DFT results

## Ag2Se [No. 224], under an applied pressure of 0.5 GPa
PBE0@PBE results
theoretical band gap: 3.36 eV
observed: Ag2Se (P212121) at ambient pressure: band gap = 0.2 eV (polycrystal)

## TaRu3 [No. 221]
r2SCAN+rVV10 results
C44: 188.4 GPa
polycrystalline Poisson's ratio ν (Hill average): 0.302
polycrystalline longitudinal sound velocity: 5.967 km s⁻¹
transverse acoustic velocity vT in polycrystalline form: 3.180 km s⁻¹
elastic Debye temperature θD: 433.9 K

## In3Sb [No. 25], biaxial ε∥ = -3.6%, (100) plane
PET-OMAD-S (machine-learned potential) results
remark: doubtful: it relaxed to a cell whose proportions differ from the given one's by over 8%
total energy per atom referenced to zero strain: 8.426 meV per atom
⟨σ∥⟩ (tension positive): -1.228 GPa

## Y2AgGa [P4/mmm]
DFT (PBEsol) results
remark: without LO-TO splitting
maximum zone-center phonon frequency (no LO-TO splitting): 157 1/cm